First-principles data

When Ca₂SnTiO₆ (P4/mmm, no. 123) is calculated with PBEsol, the electron effective mass is 0.63 m_e. We ran PBE+D3(BJ) on Sn2NF4Br (Pmmm) and found that its density of states within about 0.2 eV of the Fermi level is 0.737 states/eV per atom. We ran LDA on Si₂CGe (P3m1, no. 156) (under 8 GPa) and found that its lattice constant a is 3.309 Å, its lattice constant c is 11.63 Å, its density is 4.239 g/cm³ and its mean distance to the nearest neighbour is 2.016 Å. When hcp Ag (P63/mmc) is calculated with LDA, the volume is 16 Å³/atom. In experiments on it, the volume is 17.81 Å³/atom (diffraction). When Ru₇Pt (Im3̄m, no. 229) (lattice parameters set to Ru₇Co values) is calculated with PBEsol, the density of states within about 0.2 eV of the Fermi level is 1.961 states/eV per atom. When GaInAsSb (R3m) (+4.5% uniaxial strain along [0001]) is calculated with LDA, the lowest optical phonon at the zone centre (negative if imaginary) is 47.48 cm⁻¹. When In₃GaAl₂N₆ (Cm, no. 8) is calculated with MACE-MPA-0 (machine-learned potential), the elastic Debye temperature is 483.8 K. We ran PET-OMat-S (machine-learned potential) on Nb₃Co (Pm3̄n, no. 223) and found that its bulk modulus is 182 GPa. We ran r²SCAN on Ti₃CoPd₂Ge₃ (Amm2, no. 38) and found that its density of states within about 0.2 eV of the Fermi level is 0.702 states/eV per atom. We ran PBE on NdFeSi (P4/nmm, no. 129) (-4.5% (001) biaxial strain) (remark: doubtful) and found that its lattice constant a is 3.885 Å, its lattice constant c is 7.271 Å, its density is 6.906 g/cm³, its mean distance to the nearest neighbour is 2.515 Å, its shortest distance from Nd to its first shell of neighbours is 2.953 Å and its longest distance from Nd to its first shell of neighbours is 3.529 Å. As measured, unstrained NdFeSi (PbFCl type, P4/nmm) has a = 4.057, c = 6.893 Å. We ran PBE on HfNb₃Si₄ (Pmmm, no. 47) (under 12 GPa) and found that its density of states within about 0.2 eV of the Fermi level is 0.469 states/eV per atom. When hexagonal close-packed Zr is calculated with PBE (remark: without LO-TO splitting), the highest zone-center phonon is 151 cm-1. When a two-dimensional structure of BN (strained +0.75% along both in-plane axes) is calculated with MACE-MPA-0 (machine-learned potential), the energy relative to the unstrained cell is 2.492 meV/atom and the mean in-plane stress, positive in tension is 1.934 N/m. When BaSrZr₂O₆ (Pmm2, no. 25) is calculated with HSEsol, the computed smallest direct gap is 5.036 eV. When moissanite-6H (SiC) (+1.2% (112̄0) biaxial strain) is calculated with Tersoff (force field), the volume is 11 Å³/atom. In experiments on unstrained SiC (6-layer polytype, P63mc), the volume is 10.36 Å³/atom (diffraction). We ran PBEsol on VRe₄ (Fmmm, no. 69) and found that its density of states within about 0.2 eV of the Fermi level is 0.944 states/eV per atom.